Calculated properties

Crystal	Space group	System	experimental value	Method	Volume [Å³ per atom]
ScTi2B6	No. 191	-	-	GGA-PBEsol	9
HfZrNiS4	No. 8	biaxially strained by +1% in the (001) plane	-	PET-OMat-S+D3(BJ) (machine-learned potential)	19
MgCdSc8Zr2	I4/mmm	-0.8% biaxial strain in the (110) plane	-	r²SCAN	23
tantalum digermanide	No. 139	-	TaGe2 (P6222): volume = 15.79 Å³/atom (diffraction)	rev-vdW-DF2	16
InGa3As2Sb2	No. 38	at a pressure of 4 GPa	-	r2SCAN+D4	25
SrPdAg4	P-6m2	-1% biaxial strain in the (10-10) plane	-	PET-OMAD-S (machine-learned potential)	20
CsCl-type TiRu	-	under uniaxial strain of -1.5% in the [111] direction	unstrained TiRu (Pm-3m): volume = 14.47 Å³/atom (diffraction)	OFR2	14
TaPtTl	No. 216	-	-	MS2	20